First-principles data

Crystal  Space group  Theory  Result  experiment
CoP  Pnma, No. 62  rVV10  a 5.111 Å; lattice constant b 3.305 Å; cell parameter along the c axis 5.596 Å  a = 5.076, b = 3.281, c = 5.599 Å (diffraction, on the paper's own axes)
Nd3Ga3Ge2O10S3  P-62c, No. 190  r²SCAN  a 10.060 Å; cell parameter along the c axis 7.357 Å  a = 10.016, c = 7.337 Å (hexagonal, single crystal)
α-GaN  -  PBE+D3  a 3.196 Å; cell parameter along the c axis 5.208 Å  a = 3.188, c = 5.183 Å (wurtzite)
blue bronze K3Mo10O30  -  vdW-DF-cx  a 18.437 Å; lattice constant b 7.553 Å; cell parameter along the c axis 9.976 Å; β 118.36 degrees  -
c-Zr3N4  I-43d  r2SCAN0  a 6.747 Å  a = 6.74 Å (cubic (c-Zr3N4))
Na2O  Fm-3m, No. 225  SCAN  a 5.480 Å  a = 5.55 Å (295 K)
Pd2Ga  Pnma, No. 62  BEEF-vdW  a 5.648 Å; lattice constant b 4.130 Å; cell parameter along the c axis 7.943 Å  a = 5.493, b = 4.064, c = 7.814 Å (diffraction, on the paper's own axes)
LaFe4Sb12  Im-3  r2SCANh  a 9.229 Å  a = 9.139 Å
D022 VPt3  I4/mmm  SCAN  a 3.826 Å; cell parameter along the c axis 7.867 Å  a = 3.861, c = 7.824 Å (diffraction)
wurtzite-stannite Cu2CdGeS4  Pmn21  GGA-PBE  a 7.769 Å; lattice constant b 6.613 Å; cell parameter along the c axis 6.350 Å  a = 7.705 Å (powder X-ray diffraction, on the paper's own axes)
TaFe2  P63/mmc  r2SCAN+D4  a 4.854 Å; cell parameter along the c axis 7.892 Å  a = 4.81, c = 7.85 Å (hexagonal)
hexagonal La2O2S  P-3m1, No. 164  r²SCAN  a 4.059 Å; cell parameter along the c axis 6.963 Å  a = 4.045 Å (hexagonal)
D03 Fe3Ga  Fm-3m  GGA-PBE  a 5.758 Å  a = 5.812 Å
gamma-CuBr  F-43m  vdW-DF2  a 5.934 Å  a = 5.69 Å (γ, cubic)
KCu3S2  C2/m, No. 12  r2SCAN+rVV10  a 14.439 Å; lattice constant b 3.845 Å; cell parameter along the c axis 8.159 Å; β 113.00 degrees  a = 14.773, b = 3.946, c = 8.182 Å (single crystal, X-ray diffraction, on the paper's own axes)
BaMgF4  Cmc2_1, No. 36  rev-vdW-DF2  a 4.135 Å; lattice constant b 14.581 Å; cell parameter along the c axis 5.846 Å  a = 4.119, b = 14.463, c = 5.812 Å (10 K, synchrotron powder diffraction, on the paper's own axes)
CsYCdSe3  Cmcm, No. 63  GGA-PBEsol  a 4.219 Å; lattice constant b 15.847 Å; cell parameter along the c axis 10.973 Å  a = 4.239, b = 15.819, c = 11.064 Å (153 K, diffraction, on the paper's own axes)
hcp Tb  P63/mmc  HSEsol  a 3.599 Å; cell parameter along the c axis 5.735 Å  a = 3.6, c = 5.69 Å (293 K)
zircon DyVO4  -  GGA-PBE  a 7.195 Å; cell parameter along the c axis 6.306 Å  a = 7.135, c = 6.288 Å (diffraction)
EuAuSb  P63/mmc  PBE0  a 4.706 Å; cell parameter along the c axis 8.619 Å  a = 4.669, c = 8.486 Å (Ni2In type, powder, X-ray diffraction)
D022 VAl3  I4/mmm  r2SCAN+rVV10  a 3.739 Å; cell parameter along the c axis 8.229 Å  a = 3.78, c = 8.321 Å (diffraction)
cubic Laves phase LaAl2  Fd-3m  vdW-DF3-opt2  a 8.091 Å  a = 8.18 Å (C15 (Cu2Mg type), diffraction)
BeAlSiO4(OH)  P2_1/c, No. 14  HSEsol  a 4.602 Å; lattice constant b 14.243 Å; cell parameter along the c axis 4.751 Å; β 100.21 degrees  c = 4.633 Å (euclase, monoclinic, single crystal, 300 K, P21/a setting, single-crystal XRD, on the paper's own axes)
PbVO2(SeO3)F  Pbca, No. 61  r²SCAN  a 8.159 Å; lattice constant b 12.974 Å; cell parameter along the c axis 9.848 Å  a = 8.147, b = 13.026, c = 9.812 Å (293 K, diffraction, on the paper's own axes)